DFT (PBEsol) run on Ga2Al2PSb3 [#8] finished: ΔEf = -0.17 eV per atom
DFT (PBEsol) run on Ir2NiCuAl4 [Cmmm] finished: electrical resistivity at 300 K = 9.8 μΩ·cm
HSE06 hybrid DFT run on CaAu2GeS2Se2 [C2] finished: calculated minimum direct energy gap = 2.261 eV
revPBE0 run on indium aluminum phosphide In3AlP4 [#38] finished: calculated Eg = 2.65 eV; vs observed: In3AlP4 (alloy, P63mc): band gap = 2.05 eV (nanostructure, 300 K, cathodoluminescence)
r2SCAN meta-GGA run on sodium aluminum iodide Na2AlI3 [#71] finished: mean atomic volume = 35.0 Å³/atom
AM05 run on lanthanum oxide LaO2 [#71] finished: calculated minimum direct energy gap = 2.934 eV
r2SCAN meta-GGA run on scandium indium nitride ScInN2 [#59] (remark: without LO-TO splitting) finished: highest optical phonon frequency at Γ = 584 cm-1
MACE-MPA-0 (machine-learned potential) run on strontium palladium platinum oxide SrPdPt2O6 [#65] (remark: without LO-TO splitting) finished: highest optical phonon frequency at Γ = 577 cm-1